| crystal | symmetry | case | experiment | method | remark | result |
|---|---|---|---|---|---|---|
| gold scandium oxide (AuScO2) | P4/mmm, No. 123 | - | - | vdW-DF2 | doubtful: it includes the strain energy of another functional's geometry | E_f -1.73 eV/atom |
| Ge2SiC | Pmm2 | +2% uniaxial strain along [010] | - | DFT (PBE) | - | unit-cell parameter a 3.206 angstrom; b 3.886 angstrom; lattice parameter c 5.299 angstrom; ρ_calc 4.662 g/cm^3; average distance from each atom to its closest neighbor 2.090 angstrom; minimum distance from Ge to its nearest neighbors 2.152 angstrom |
| diamond (carbon) | - | (001) biaxial strain, ε = +3% | - | GFN1-xTB (tight binding) | - | frequency of the lowest Γ-point optical mode (negative values denote imaginary frequencies) 1254 1/cm |
| Be5Pd intermetallic | F-43m, No. 216 | - | - | DFT (PBE) | - | cell volume per atom 8.9 Å³/atom |
| barium niobium tin oxide (Ba2NbSnO6) | P4/mmm, No. 123 | (001) biaxial strain, ε = +1.5% | - | DFT-LDA | - | density of states within about 0.2 eV of the Fermi energy 0.108 states/eV per atom |
| Ni4GeS8 | F-43m, No. 216 | - | - | r2SCAN meta-GGA | - | density of states within about 0.4 eV of the Fermi energy 0.636 states/eV per atom |
| epsilon-iron monosilicide | - | (001) biaxial strain, ε = -0.8% | unstrained FeSi (cubic B20, P213): highest zone-centre phonon = 436 cm⁻¹ (Raman scattering) | SevenNet-l3i5 (machine-learned potential) | without LO-TO splitting | maximum zone-center phonon frequency (no LO-TO splitting) 391 1/cm |
| indium aluminum antimonide (InAl2Sb3) | P3m1, No. 156 | - | - | PBE+D3 | - | calculated smallest direct gap 0.582 eV |
| Ge2SiN4 | Cc | +1.5% biaxial strain in the (001) plane, other dimensions held | - | PBE0@PBE | - | calculated E_gap 4.42 eV |
| MgZn3Te4 | Amm2 | +1.5% biaxial strain in the (001) plane | unstrained MgZn3Te4 (alloy, F-43m): band gap = 2.4 eV (UV-vis-NIR transmittance) | HSE06 hybrid DFT | - | calculated smallest direct gap 2.036 eV |
| Al3P2As | P-3m1, No. 164 | (0001) biaxial strain, ε = +2% | - | DFT (PBEsol) | - | density of states within about 0.2 eV of the Fermi energy 0.335 states/eV per atom; E(ε) − E(0) 6.447 meV per atom; mean biaxial stress (tension positive) 3.056 GPa |
| W2Mo2S7Se | P3m1, No. 156 | pressurized to 0.5 GPa | - | r2SCAN+D3(BJ) | - | cell volume per atom 18.0 Å³/atom |
| RuMnAl2 intermetallic | P4/mmm, No. 123 | - | - | RPBE | - | density of states within about 0.2 eV of the Fermi energy 0.561 states/eV per atom; average vF 3.536 10⁵ m/s; spin polarisation near the Fermi level -46.52 %; maximum site-projected spin moment 2.390 μ_B |
| tungsten molybdenum selenide (WMoSe4) | P-6m2, No. 187 | (0001) biaxial strain, ε = +1.2% | - | PBE+D3(BJ) | - | unit-cell parameter a 3.319 angstrom; lattice parameter c 12.70 angstrom; ρ_calc 8.166 g/cm^3; average distance from each atom to its closest neighbor 2.540 angstrom; minimum distance from Se to its nearest neighbors 2.536 angstrom; maximum first-shell bond length around selenium 2.543 angstrom |
| Ti3Mn intermetallic | Cmmm, No. 65 | - | - | DFT (PBE) | - | unit-cell parameter a 3.051 angstrom; b 4.677 angstrom; lattice parameter c 8.593 angstrom; ρ_calc 5.377 g/cm^3; average distance from each atom to its closest neighbor 2.498 angstrom |
| rock-salt cadmium sulfide | - | - | CdS (P63mc): band gap = 2.58 eV (at 1.3 K) | HSE06 hybrid DFT | - | calculated smallest direct gap 2.833 eV |
| L21 MnRu2Si | - | (001) biaxial strain, ε = -1.5% | - | RPBE | - | magnetization M 0.75 μ_B/atom |
| double perovskite Ba2NaReO6 | - | - | - | vdW-DF-C09 | doubtful: it includes the strain energy of another functional's geometry | E_f -2.68 eV/atom |
| Zr2N2S | P-3m1, No. 164 | (11-20) biaxial strain, ε = +1.2% | - | PET-OMat-S+D3(BJ) (machine-learned potential) | - | E(ε) − E(0) 3.471 meV per atom; mean biaxial stress (tension positive) 3.192 GPa |
| NbMn2 | P63/mmc | - | - | DFT (PBEsol) | - | magnetization M 0.00 μ_B/atom |
| PtPdAuCd intermetallic | P2/m, No. 10 | - | - | DFT (PBEsol) | - | calculated E_gap 0.00 eV |
| antifluorite sodium selenide | Fm-3m, No. 225 | (110) biaxial strain, ε = +2% | unstrained Na2Se (Fm-3m): volume = 26.31 Å³/atom (diffraction) | DFT (PBEsol) | - | cell volume per atom 26.5 Å³/atom |
| lithium gold chloride (LiAuCl2) | P3m1, No. 156 | - | - | DFT (PBE) | - | average electron effective mass 0.36 m0 |
| monoclinic indium germanate | - | pressurized to 12 GPa | - | revPBE | doubtful | hole effective mass mh* harmonically averaged over directions 1.814 m0 |
| sudburyite (palladium antimonide) | P63/mmc, No. 194 | (10-10) biaxial strain, ε = +3% | - | DFT (PBE) | without LO-TO splitting | maximum zone-center phonon frequency (no LO-TO splitting) 159 1/cm |
| trigonal tellurium | P3121, No. 152 | (0001) biaxial strain, ε = -1% | unstrained Te (hexagonal, P3121): a = 4.457, c = 5.927 Å; unstrained Te (hexagonal-rhombohedral, metallic, P3121): density = 6.24 g/cm³ | DFT (PBE) | - | unit-cell parameter a 4.470 angstrom; lattice parameter c 5.993 angstrom; ρ_calc 6.130 g/cm^3; average distance from each atom to its closest neighbor 2.898 angstrom; minimum distance from Te to its nearest neighbors 2.898 angstrom; maximum first-shell bond length around tellurium 2.898 angstrom |
| Ca2MnB6O12 | R-3, No. 148 | - | - | PBE+U | - | cell volume per atom 10.9 Å³/atom |
| titanium manganese indium antimonide (Ti3Mn3InSb) | Amm2, No. 38 | - | - | DFT (PBEsol) | doubtful | maximum first-shell bond length around titanium 3.166 angstrom |
| Mn3Sn intermetallic | P63/mmc, No. 194 | antiferromagnetic order between adjacent (0001) planes | - | DFT (PBEsol) | - | cell volume per atom 13.4 Å³/atom |
| Mg2H2O3 | - | sheet, +3% biaxial strain in its plane | - | DFT (PBE) | - | CBM depth below vacuum 1.17 eV |
| lead mercury selenide (Pb3HgSe4) | R3m, No. 160 | - | - | DFT-LDA | - | cell volume per atom 33.4 Å³/atom |
| SnO2 | - | sheet, +2% uniaxial strain in its plane, at right angles to a shortest lattice vector | - | DFT (PBE) | - | E(ε) − E(0) 4.101 meV per atom; in-plane uniaxial stress (+ tensile, − compressive) 2.304 N/m |